Simulation summary

SevenNet-l3i5 (machine-learned potential) gives monoclinic titanium orthosilicate (space group No. 5) an atomic volume of 19.1 Å³/atom. DFT (PBE) gives monoclinic PbGeSiS6 (space group No. 3) (remark: doubtful) an atomic volume of 32.6 Å³/atom. EAM (force field) predicts that rhombohedral AlPb (space group No. 166) has an atomic volume of 24.8 Å³/atom. r2SCAN meta-GGA gives cubic ordered Ba0.5Sr0.5Pb3 (space group No. 225) an atomic volume of 32.3 Å³/atom. MACE-MPA-0 (machine-learned potential) gives K3Ta2NbO9 (space group P4/mmm) (-1% biaxial strain in the (110) plane) an atomic volume of 13.0 Å³/atom. PET-MAD-S 1.6+D3(BJ) (machine-learned potential) gives tetragonal TiZrSr2O6 (space group No. 87) (uniaxially strained by -1.5% along [110]) an atomic volume of 12.6 Å³/atom. DFT (PBEsol) predicts that NiAs-type niobium monosulfide (+3% biaxial strain parallel to (0001)) has an atomic volume of 15.7 Å³/atom. As measured, unstrained NbS (P63/mmc) has a volume of 15.42 Å³/atom (diffraction). r2SCAN meta-GGA predicts that orthorhombic Ru8La3B6 (space group No. 69) has an atomic volume of 14.0 Å³/atom. MACE-MPA-0 (machine-learned potential) gives Ni2AsBr (space group P-4m2) (+3.6% uniaxial strain along [100]) an atomic volume of 19.5 Å³/atom. SCAN gives B2 thallium bromide an atomic volume of 31.5 Å³/atom. Measurements on it find a volume of 31.52 Å³/atom (diffraction). SevenNet-0 (machine-learned potential) gives Tl6AsSbO6 (space group Cm) (at 1 GPa) an atomic volume of 22.2 Å³/atom. DFT-LDA gives tetragonal PdLi2I6 (space group No. 139) (under 0.5 GPa) an atomic volume of 31.3 Å³/atom. PET-OMat-S (machine-learned potential) gives ZrTi3O8 (space group C222) (-1.6% uniaxial strain along [001]) an atomic volume of 12.4 Å³/atom. r2SCAN meta-GGA gives barium monoferrite (Fe2BaS4) (+2.4% biaxial strain parallel to (001)) an atomic volume of 23.9 Å³/atom. PW91 gives tetragonal rutile tin dioxide (+1.5% biaxial strain parallel to (001)) an atomic volume of 13.2 Å³/atom. Measurements on unstrained SnO2 (P42/mnm) find a volume of 11.92 Å³/atom (diffraction). r2SCAN meta-GGA gives trigonal NbTiHfN3 (space group No. 156) an atomic volume of 10.6 Å³/atom. DFT (PBEsol) gives Hf5AlSiC3 (space group R3m) (+2% biaxial strain in the (0001) plane) an atomic volume of 15.5 Å³/atom. DFT (PBEsol) gives SiGeO4 (space group P1) (P1 order with 50% unlike pairs) an atomic volume of 15.7 Å³/atom. r2SCAN+rVV10 gives monoclinic MgPbSe2 (space group No. 8) an atomic volume of 26.9 Å³/atom. DFT (PBE) predicts that zinc blende Si0.5Sn0.5 has an atomic volume of 27.9 Å³/atom. DFT (PBEsol) predicts that orthorhombic WTaN2 (space group No. 25) (Pmm2 configuration, 17% heteroatomic pairs) has an atomic volume of 10.3 Å³/atom. GFN1-xTB (tight binding) predicts that monoclinic PbSi3C2Ge2 (space group No. 6) has an atomic volume of 17.9 Å³/atom. PET-OMat-S+D3(BJ) (machine-learned potential) gives trigonal ordered CdS0.5Se0.5 (space group No. 156) an atomic volume of 26.9 Å³/atom. DFT (PBE) predicts that monoclinic Al6Co2RhRu3 (space group No. 8) (-2.4% biaxial strain parallel to (001)) has an atomic volume of 12.5 Å³/atom. SevenNet-0 (machine-learned potential) gives LaPd2Ge2 (space group I4/mmm) (at 8 GPa) an atomic volume of 18.6 Å³/atom. PET-MAD-S 1.6 (machine-learned potential) predicts that cubic Ge5C3 (space group No. 215) has an atomic volume of 14.4 Å³/atom. PBE+D3(BJ) predicts that WMoSe4 (space group P-6m2) has an atomic volume of 19.8 Å³/atom. vdW-DF-cx predicts that rhombohedral GaIn3As2Sb2 (space group No. 160) (uniaxially strained by -0.5% along [11-20]) has an atomic volume of 30.8 Å³/atom. DFT-LDA predicts that monoclinic Sn2VMoSe8 (space group No. 10) (under 2 GPa) has an atomic volume of 21.5 Å³/atom. DFT-LDA predicts that fcc thorium (initially FCC) has an atomic volume of 29.9 Å³/atom. Measurements on it find a volume of 32.86 Å³/atom (diffraction). EAM (force field) predicts that tetragonal Al5Ni3 (space group No. 123) (-1% biaxial strain parallel to (001)) (remark: doubtful: it relaxed to a cell whose proportions differ from the given one's by over 8%) has an atomic volume of 12.4 Å³/atom. GFN1-xTB (tight binding) gives orthorhombic VMo3S8 (space group No. 44) (uniaxially strained by +1.5% along [001]) (remark: doubtful: it relaxed to a cell whose proportions differ from the given one's by over 8%) an atomic volume of 17.4 Å³/atom.